Calculated properties

1. hexagonal ordered Ta0.5Nb0.5C (P-6m2, hexagonal): SevenNet-l3i5 (machine-learned potential) volume 11.7 Å^3/atom
2. indium monoselenide (InSe), isolated sheet, two layers, parallel, Se over a hollow: DFT-PBEsol electron affinity (EA) 4.46 eV
3. zirconium nitride bromide (ZrNBr), isolated sheet, two layers, turned 180°, Br over Br: DFT (LDA) VBM depth below vacuum 6.45 eV
4. CdMg3Se2S2 (Pm), 2 + 2 superlattice: WC formation enthalpy -1.17 eV/atom
5. AlInGa2N2As2 (Pm), 1 + 1 superlattice: DFT-PBE formation enthalpy -0.22 eV/atom
6. trigonal Cu2Ni2RhCo (P3m1, trigonal), 1 + 1 superlattice: DFT (LDA) density of states within about 0.4 eV of the Fermi energy 1.188 states/eV per atom, degree of spin polarisation around EF -38.55 %, largest on-site spin moment 1.582 Bohr magnetons
7. zinc-blende aluminum phosphide: WC compression modulus 84 GPa [expt.: bulk modulus 95 GPa]
8. cubic SrTiO3 (Pm-3m): rigid-ion Morse (force field) volume 12.1 Å^3/atom [expt.: volume 11.91 Å³/atom (diffraction)]
9. germanium carbide (GeC), isolated sheet, two layers, turned 180°, C over a hollow: hybrid DFT (HSE06) calculated smallest direct gap 1.842 eV
10. rutile germanium dioxide: hybrid DFT (HSE06) calculated VBM–CBM gap 3.47 eV [expt.: band gap 4.68 eV (rutile, 10 K, optical absorption)]
11. monoclinic ZnCd3S2Te2 (Pm, monoclinic): Stillinger-Weber (force field) Debye temperature from elastic constants 255.7 K
12. molybdenum diselenide (MoSe2), isolated sheet, two layers, parallel, Se over Se: DFT (LDA) VBM depth below vacuum 5.55 eV